Within HSE06, Zr2InN (space group P63/mmc, No. 194) (under biaxial strain of +0.75% in the (0001) plane) is found to have a lowest Γ-point phonon frequency excluding acoustic modes (imaginary reported as negative) of 66.65 1/cm.

Within LDA, 3R-copper(I) gallium oxide is found to have a computed minimum direct band gap of 1.697 eV. Experiment gives CuGaO2 (Pna21) a band gap of 1.47 eV (powder, diffuse reflectance absorption edge).

CdBiP (space group I212121, No. 24) was studied in vdW-DF3-opt2, where its cell volume per atom equals 27.2 Å3/atom.

SrCaAu2Ga2 (space group P-3m1, No. 164) was studied in r2SCAN, where its D(E) averaged from about 0.2 eV below to about 0.2 eV above EF equals 0.502 states/eV per atom.

InAl4N5 (space group I-4, No. 82) was studied in TPSS (remark: doubtful: it includes the strain energy of another functional's geometry), where its E_form equals -1.14 eV atom⁻¹.

Mg2AgGaS4 (space group I-42m, No. 121) was studied in PBEsol, where its CBM effective mass equals 0.21 m_e.

orthorhombic caesium lead bromide was studied in HSE06, where its computed minimum direct band gap equals 3.876 eV.

zinc-blende ZnSe (space group F-43m) (+3.38% shear strain between [110] and [001]) was studied in sX-LDA, where its computed minimum direct band gap equals 2.185 eV. Experimentally, unstrained ZnSe (F-43m) has a band gap of 2.82 eV.